PET-MAD-S 1.6 (machine-learned potential) run on CoHfNiY [Pmc21], +2.4% uniaxial strain along [100] finished: atomic volume = 18 Å3/atom
HSE06@PBE run on Ge4SSe3 [Pm] finished: computed band gap = 1.6 eV [observed: GeS0.25Se0.75 (alloy, Pnma): band gap = 1.27 eV (nanostructure, diffuse reflectance)]
GLLB-SC run on KInHf2O6 [P4/mmm] finished: computed direct gap Eg,dir = 1.859 eV
LDA run on Cu2PdSc [P4/mmm] finished: electronic density of states near the Fermi level (within about 0.2 eV) = 0.846 states/eV per atom, mean magnitude of the group velocity on the Fermi surface = 3.082 10⁵ m/s
HSEsol run on Pt3S4Se2 [P-3m1], +3% biaxial strain in the (0001) plane (remark: doubtful: it includes the strain energy of another functional's geometry) finished: total energy per atom referenced to zero strain = 64.88 meV per atom
MACE-MPA-0+D3(BJ) (machine-learned potential) run on antiperovskite Ca3OSn, +1.5% biaxial strain in the (001) plane, other dimensions held (remark: without LO-TO splitting) finished: highest Γ-point phonon frequency = 289 cm^-1
PBE run on Co3Ag2Cu [P3m1], +1.6% biaxial strain in the (0001) plane, other dimensions held finished: avg. NN distance rNN = 2.582 Å, shortest Ag–X distance (X in the first shell) = 2.715 Å, maximum first-shell bond length around silver = 2.821 Å
r2SCAN run on Au2Mn [I4/mmm], at 5 GPa finished: total magnetic moment per atom = 1.4 Bohr magnetons per atom [observed: Au2Mn (tetragonal, I4/mmm) at ambient pressure: saturation moment per atom = 1.16 μB (in a saturating field, field-induced ferromagnetic state, extrapolated to infinite field and 0 K, magnetization)]